Calculations on Fe2Sr3O5Br2 (I4/mmm, #139) with DFT-LDA yield a volume of 15.3 Å³/atom. As measured, it has a volume of 16.56 Å³/atom (diffraction).
With rVV10, we obtain for ordered W0.5Mo0.5SeTe (P-6m2, #187) ([1-100] axis strained uniaxially by +2.25%) (remark: without LO-TO splitting) a highest zone-center phonon frequency of 276 cm-1.
Calculations on SnMo2TiSe8 (C2/m, #12) ([001] axis strained uniaxially by -1%) with DFT (PBEsol) yield a density of states within about 0.4 eV of the Fermi level of 0.494 states/eV per atom, an energy relative to the unstrained cell of 0.322 meV/atom and a uniaxial stress, positive in tension of -0.484 GPa.
Calculations on NiAs-type CrSb (P6_3/mmc, #194) with MACE-MPA-0 (machine-learned potential) yield a volume of 21.2 Å³/atom. Experiment gives CrSb (P63/mmc) a volume of 19.88 Å³/atom (diffraction).
With DFT (PBE), we obtain for Na3AsS4 (P-42_1c, #114) ((100) in-plane biaxial strain of -2.4%) a lattice constant c of 7.036 Å, a density of 2.572 g/cm³, a mean distance to the nearest neighbour of 2.454 Å, a shortest distance from As to its first shell of neighbours of 2.201 Å, a longest distance from As to its first shell of neighbours of 2.202 Å and a strain normal to the (100) plane of 1.578 %. In the lab, unstrained Na3AsS4 (P-421c) shows a = 7.041, c = 7.142 Å (298 K, powder XRD).
With MACE-MPA-0 (machine-learned potential), we obtain for GeZn2O3 (C2, #5) a lowest optical phonon at the zone centre (negative if imaginary) of 86.02 cm⁻¹.
With PBE+D3(BJ), we obtain for rock-salt CdS (Fm-3m) a density of 6.048 g/cm³, a mean distance to the nearest neighbour of 2.707 Å, a lattice constant a of 5.414 Å and a shortest distance from Cd to another atom of 2.707 Å. In experiments on CdS (Fm-3m), a = 5.464 Å (powder). In experiments on CdS (phase not stated), the density is 4.82 g/cm³ (single crystal, hexagonal, class 6mm).
Calculations on Ni4SiGe3 (Pmn21) (-1.5% uniaxial strain along [001]) with DFT-LDA yield a volume of 12.3 Å³/atom.
Calculations on ordered Mg0.25Zn0.75O (Cm, #8) ((100) in-plane biaxial strain of -2.4%) with MACE-MPA-0 (machine-learned potential) yield a lowest optical phonon at the zone centre (negative if imaginary) of 97.72 cm⁻¹.
With DFT (PBEsol), we obtain for WTaCN (R3m, #160) a volume of 10.7 Å³/atom.
Calculations on ordered Cd0.5Zn0.5S (P3m1, #156) (ordered, space group P3m1, 12% unlike pairs) with DFT (PBEsol) yield a volume of 21.9 Å³/atom.
Calculations on a 2D sheet of GeS (-0.75% uniaxial strain along the shortest lattice vector) with HSE06@PBE yield a theoretical smallest direct gap of 2.582 eV.